Computed values

- AcAlO3 (Pm-3m), temperature: 300: r2SCAN meta-GGA lattice contribution to the thermal conductivity at 300 K, maximized over direction (Boltzmann equation, r2SCAN functional) 15.78 W m-1 K-1, lattice thermal conductivity along the least conductive direction at 300 K (BTE, r2SCAN) 15.78 W m-1 K-1, ratio of κL in the most conductive direction to that in the least conductive at 300 K (Boltzmann transport, r²SCAN) 1.00, mean κ_lat at 300 K with no phonon–isotope scattering (r2SCAN phonon BTE) 15.80 W m-1 K-1, mean phonon Γ/ω (r2SCAN, 300 K) 1.5 %, r2SCAN BTE mean free path Λ50 at 50% thermal conductivity accumulation at 300 K 24.8 nm
- LiAlF4 (C2/c), temperature: 300: r2SCAN meta-GGA lattice contribution to the thermal conductivity at 300 K, maximized over direction (Boltzmann equation, r2SCAN functional) 9.10 W m-1 K-1, lowest directional κL at 300 K (r2SCAN) 3.62 W m-1 K-1, lattice thermal conductivity anisotropy κ_max/κ_min at 300 K (r2SCAN) 2.5, mean κ_lat at 300 K with no phonon–isotope scattering (r2SCAN phonon BTE) 6.37 W m-1 K-1, mean phonon Γ/ω (r2SCAN, 300 K) 2.3 %, relative coherence contribution to the lattice thermal conductivity at 300 K (BTE, r2SCAN) 10 %
- ullmannite-type IrSbSe, temperature: 300: r2SCAN meta-GGA lattice contribution to the thermal conductivity at 300 K, maximized over direction (Boltzmann equation, r2SCAN functional) 16.25 W m-1 K-1, lattice thermal conductivity along the least conductive direction at 300 K (BTE, r2SCAN) 16.25 W m-1 K-1, ratio of κL in the most conductive direction to that in the least conductive at 300 K (Boltzmann transport, r²SCAN) 1.00, mean κ_lat at 300 K with no phonon–isotope scattering (r2SCAN phonon BTE) 16.61 W m-1 K-1, average frequency-normalised phonon linewidth at 300 K (Boltzmann transport, r2SCAN) 0.2 %, relative coherence contribution to the lattice thermal conductivity at 300 K (BTE, r2SCAN) 1 %
- Li2B2Se5 (Cmcm), temperature: 300: r2SCAN meta-GGA lattice contribution to the thermal conductivity at 300 K, maximized over direction (Boltzmann equation, r2SCAN functional) 1.45 W m-1 K-1, lattice thermal conductivity along the least conductive direction at 300 K (BTE, r2SCAN) 1.04 W m-1 K-1, ratio of κL in the most conductive direction to that in the least conductive at 300 K (Boltzmann transport, r²SCAN) 1.40, mean κ_lat at 300 K with no phonon–isotope scattering (r2SCAN phonon BTE) 1.28 W m-1 K-1, average frequency-normalised phonon linewidth at 300 K (Boltzmann transport, r2SCAN) 3.7 %, relative coherence contribution to the lattice thermal conductivity at 300 K (BTE, r2SCAN) 10 %
- Y2Zn3P4 (P63/mmc), temperature: 300: r2SCAN meta-GGA lattice contribution to the thermal conductivity at 300 K, maximized over direction (Boltzmann equation, r2SCAN functional) 9.02 W m-1 K-1, mean κ_lat at 300 K with no phonon–isotope scattering (r2SCAN phonon BTE) 7.17 W m-1 K-1, four-phonon scattering fraction for heat-carrying modes at 300 K from the Boltzmann transport equation with r2SCAN 10 %, r2SCAN BTE mean free path Λ50 at 50% thermal conductivity accumulation at 300 K 33.6 nm
- Rh2O3 (Pbcn), temperature: 300: r2SCAN meta-GGA lattice contribution to the thermal conductivity at 300 K, maximized over direction (Boltzmann equation, r2SCAN functional) 51.62 W m-1 K-1, mean κ_lat at 300 K with no phonon–isotope scattering (r2SCAN phonon BTE) 48.49 W m-1 K-1, mean phonon Γ/ω (r2SCAN, 300 K) 0.4 %, four-phonon scattering fraction for heat-carrying modes at 300 K from the Boltzmann transport equation with r2SCAN 2 %, r2SCAN BTE mean free path Λ50 at 50% thermal conductivity accumulation at 300 K 122.6 nm
- Sm3Ga5TiO14 (P3), temperature: 300: r2SCAN meta-GGA lattice contribution to the thermal conductivity at 300 K, maximized over direction (Boltzmann equation, r2SCAN functional) 2.28 W m-1 K-1, mean κ_lat at 300 K with no phonon–isotope scattering (r2SCAN phonon BTE) 1.67 W m-1 K-1, four-phonon scattering fraction for heat-carrying modes at 300 K from the Boltzmann transport equation with r2SCAN 16 %, r2SCAN BTE mean free path Λ50 at 50% thermal conductivity accumulation at 300 K 10.4 nm, κ_lat along the a axis at 300 K from the phonon Boltzmann equation in r2SCAN 1.36 W m-1 K-1, lattice thermal conductivity along the b axis at 300 K (BTE, r2SCAN) 1.36 W m-1 K-1
- TiO2-II (Pbcn), temperature: 300: r2SCAN meta-GGA lattice contribution to the thermal conductivity at 300 K, maximized over direction (Boltzmann equation, r2SCAN functional) 9.10 W m-1 K-1, lattice thermal conductivity along the least conductive direction at 300 K (BTE, r2SCAN) 5.40 W m-1 K-1, ratio of κL in the most conductive direction to that in the least conductive at 300 K (Boltzmann transport, r²SCAN) 1.69, mean κ_lat at 300 K with no phonon–isotope scattering (r2SCAN phonon BTE) 7.64 W m-1 K-1, average frequency-normalised phonon linewidth at 300 K (Boltzmann transport, r2SCAN) 2.7 %, relative coherence contribution to the lattice thermal conductivity at 300 K (BTE, r2SCAN) 10 %
- LaZnPO (P4/nmm): r2SCAN meta-GGA lattice contribution to the thermal conductivity at 300 K, maximized over direction (Boltzmann equation, r2SCAN functional) 10.02 W m-1 K-1, r2SCAN BTE mean free path Λ50 at 50% thermal conductivity accumulation at 300 K 30.5 nm, mean κ_lat at 300 K with no phonon–isotope scattering (r2SCAN phonon BTE) 8.02 W m-1 K-1, four-phonon scattering fraction for heat-carrying modes at 300 K from the Boltzmann transport equation with r2SCAN 7 %
- PrYO2Te (P4/nmm), temperature: 300: r2SCAN meta-GGA lattice contribution to the thermal conductivity at 300 K, maximized over direction (Boltzmann equation, r2SCAN functional) 5.65 W m-1 K-1, mean κ_lat at 300 K with no phonon–isotope scattering (r2SCAN phonon BTE) 4.29 W m-1 K-1, four-phonon scattering fraction for heat-carrying modes at 300 K from the Boltzmann transport equation with r2SCAN 8 %, r2SCAN BTE mean free path Λ50 at 50% thermal conductivity accumulation at 300 K 6.1 nm
- spinel CdGa2O4 (Fd-3m): r2SCAN meta-GGA lattice contribution to the thermal conductivity at 300 K, maximized over direction (Boltzmann equation, r2SCAN functional) 11.12 W m-1 K-1, r2SCAN BTE mean free path Λ50 at 50% thermal conductivity accumulation at 300 K 83.4 nm, mean κ_lat at 300 K with no phonon–isotope scattering (r2SCAN phonon BTE) 11.23 W m-1 K-1, four-phonon scattering fraction for heat-carrying modes at 300 K from the Boltzmann transport equation with r2SCAN 4 %
- Ba3HfSiSe7 (P63), temperature: 300: r²SCAN+rVV10 lattice contribution to the thermal conductivity at 300 K, maximized over direction (Boltzmann equation, r2SCAN functional) 1.48 W m-1 K-1, mean κ_lat at 300 K with no phonon–isotope scattering (r2SCAN phonon BTE) 0.91 W m-1 K-1, four-phonon scattering fraction for heat-carrying modes at 300 K from the Boltzmann transport equation with r2SCAN 11 %, r2SCAN BTE mean free path Λ50 at 50% thermal conductivity accumulation at 300 K 16.2 nm, κ_lat along the a axis at 300 K from the phonon Boltzmann equation in r2SCAN 0.59 W m-1 K-1, lattice thermal conductivity along the b axis at 300 K (BTE, r2SCAN) 0.59 W m-1 K-1
- zinc blende BP (F-43m), temperature: 300: r2SCAN meta-GGA lattice contribution to the thermal conductivity at 300 K, maximized over direction (Boltzmann equation, r2SCAN functional) 470.78 W m-1 K-1, mean κ_lat at 300 K with no phonon–isotope scattering (r2SCAN phonon BTE) 524.33 W m-1 K-1, four-phonon scattering fraction for heat-carrying modes at 300 K from the Boltzmann transport equation with r2SCAN 2 %, r2SCAN BTE mean free path Λ50 at 50% thermal conductivity accumulation at 300 K 632.9 nm, κ_lat along the a axis at 300 K from the phonon Boltzmann equation in r2SCAN 470.78 W m-1 K-1, lattice thermal conductivity along the b axis at 300 K (BTE, r2SCAN) 470.78 W m-1 K-1 [experiment: thermal conductivity 490 W/(m K) (295 K, time-domain thermoreflectance)]
- NaBi2InO6 (R3), temperature: 300: r2SCAN meta-GGA lattice contribution to the thermal conductivity at 300 K, maximized over direction (Boltzmann equation, r2SCAN functional) 1.77 W m-1 K-1, mean κ_lat at 300 K with no phonon–isotope scattering (r2SCAN phonon BTE) 1.67 W m-1 K-1, four-phonon scattering fraction for heat-carrying modes at 300 K from the Boltzmann transport equation with r2SCAN 10 %, r2SCAN BTE mean free path Λ50 at 50% thermal conductivity accumulation at 300 K 34.5 nm
- Ba3Zr2O7 (I4/mmm), temperature: 300: r2SCAN meta-GGA lattice contribution to the thermal conductivity at 300 K, maximized over direction (Boltzmann equation, r2SCAN functional) 4.01 W m-1 K-1, mean κ_lat at 300 K with no phonon–isotope scattering (r2SCAN phonon BTE) 3.44 W m-1 K-1, four-phonon scattering fraction for heat-carrying modes at 300 K from the Boltzmann transport equation with r2SCAN 16 %, r2SCAN BTE mean free path Λ50 at 50% thermal conductivity accumulation at 300 K 4.5 nm
- Li5TiN3 (Imm2), temperature: 300: r2SCAN meta-GGA lattice contribution to the thermal conductivity at 300 K, maximized over direction (Boltzmann equation, r2SCAN functional) 9.28 W m-1 K-1, mean κ_lat at 300 K with no phonon–isotope scattering (r2SCAN phonon BTE) 8.39 W m-1 K-1, four-phonon scattering fraction for heat-carrying modes at 300 K from the Boltzmann transport equation with r2SCAN 8 %, r2SCAN BTE mean free path Λ50 at 50% thermal conductivity accumulation at 300 K 27.1 nm
- Li2TiO3 (Imm2), temperature: 300: r2SCAN meta-GGA lattice contribution to the thermal conductivity at 300 K, maximized over direction (Boltzmann equation, r2SCAN functional) 13.50 W m-1 K-1, mean κ_lat at 300 K with no phonon–isotope scattering (r2SCAN phonon BTE) 9.79 W m-1 K-1, four-phonon scattering fraction for heat-carrying modes at 300 K from the Boltzmann transport equation with r2SCAN 13 %, r2SCAN BTE mean free path Λ50 at 50% thermal conductivity accumulation at 300 K 19.5 nm
- YAP (YAlO3), temperature: 300, grain: 20: r2SCAN meta-GGA lattice contribution to the thermal conductivity at 300 K, maximized over direction (Boltzmann equation, r2SCAN functional) 12.39 W m-1 K-1, mean κ_lat at 300 K with no phonon–isotope scattering (r2SCAN phonon BTE) 11.40 W m-1 K-1, four-phonon scattering fraction for heat-carrying modes at 300 K from the Boltzmann transport equation with r2SCAN 3 %, r2SCAN BTE mean free path Λ50 at 50% thermal conductivity accumulation at 300 K 86.4 nm
- cubic BAs, temperature: 300: r2SCAN meta-GGA lattice contribution to the thermal conductivity at 300 K, maximized over direction (Boltzmann equation, r2SCAN functional) 1404.5 W m-1 K-1, mean κ_lat at 300 K with no phonon–isotope scattering (r2SCAN phonon BTE) 1649.56 W m-1 K-1, four-phonon scattering fraction for heat-carrying modes at 300 K from the Boltzmann transport equation with r2SCAN 24 %, r2SCAN BTE mean free path Λ50 at 50% thermal conductivity accumulation at 300 K 1288.1 nm, κ_lat along the a axis at 300 K from the phonon Boltzmann equation in r2SCAN 1404.5 W m-1 K-1, lattice thermal conductivity along the b axis at 300 K (BTE, r2SCAN) 1404.5 W m-1 K-1 [experiment: thermal conductivity 1200 W/(m K) (zincblende, single crystal, two-step CVT growth)]
- Dy3AgSiSe7 (P63), temperature: 300: r²SCAN+rVV10 lattice contribution to the thermal conductivity at 300 K, maximized over direction (Boltzmann equation, r2SCAN functional) 1.57 W m-1 K-1, mean κ_lat at 300 K with no phonon–isotope scattering (r2SCAN phonon BTE) 1.14 W m-1 K-1, four-phonon scattering fraction for heat-carrying modes at 300 K from the Boltzmann transport equation with r2SCAN 8 %, r2SCAN BTE mean free path Λ50 at 50% thermal conductivity accumulation at 300 K 15.7 nm, κ_lat along the a axis at 300 K from the phonon Boltzmann equation in r2SCAN 0.90 W m-1 K-1, lattice thermal conductivity along the b axis at 300 K (BTE, r2SCAN) 0.90 W m-1 K-1
- scheelite-type KTcO4 (I41/a), temperature: 300: r2SCAN meta-GGA lattice contribution to the thermal conductivity at 300 K, maximized over direction (Boltzmann equation, r2SCAN functional) 0.92 W m-1 K-1, mean κ_lat at 300 K with no phonon–isotope scattering (r2SCAN phonon BTE) 0.92 W m-1 K-1, four-phonon scattering fraction for heat-carrying modes at 300 K from the Boltzmann transport equation with r2SCAN 26 %, r2SCAN BTE mean free path Λ50 at 50% thermal conductivity accumulation at 300 K 7.2 nm
- sulvanite Cu3VS4 (P-43m), temperature: 300: r2SCAN meta-GGA lattice contribution to the thermal conductivity at 300 K, maximized over direction (Boltzmann equation, r2SCAN functional) 8.78 W m-1 K-1, mean κ_lat at 300 K with no phonon–isotope scattering (r2SCAN phonon BTE) 8.86 W m-1 K-1, four-phonon scattering fraction for heat-carrying modes at 300 K from the Boltzmann transport equation with r2SCAN 12 %, r2SCAN BTE mean free path Λ50 at 50% thermal conductivity accumulation at 300 K 116.4 nm
- La2Y2OsBr4 (C2/c), temperature: 300: r2SCAN meta-GGA lattice contribution to the thermal conductivity at 300 K, maximized over direction (Boltzmann equation, r2SCAN functional) 1.33 W m-1 K-1, lattice thermal conductivity along the least conductive direction at 300 K (BTE, r2SCAN) 0.56 W m-1 K-1, ratio of κL in the most conductive direction to that in the least conductive at 300 K (Boltzmann transport, r²SCAN) 2.37, mean κ_lat at 300 K with no phonon–isotope scattering (r2SCAN phonon BTE) 0.84 W m-1 K-1, mean phonon Γ/ω (r2SCAN, 300 K) 2.6 %, proportion of the phonon thermal conductivity due to interband tunnelling at 300 K in r2SCAN 16 %
- RaB2S4 (P4/n), temperature: 300: r²SCAN+rVV10 lattice contribution to the thermal conductivity at 300 K, maximized over direction (Boltzmann equation, r2SCAN functional) 15.12 W m-1 K-1, lattice thermal conductivity along the least conductive direction at 300 K (dispersion-corrected r2SCAN) 2.21 W m-1 K-1, lattice thermal conductivity anisotropy κ_max/κ_min at 300 K (dispersion-corrected r2SCAN) 6.8, mean κ_lat at 300 K with no phonon–isotope scattering (r2SCAN phonon BTE) 6.82 W m-1 K-1, mean relative phonon linewidth at 300 K (dispersion-corrected r2SCAN) 1.8 %, relative coherence contribution to the lattice thermal conductivity at 300 K (BTE, r2SCAN) 2 %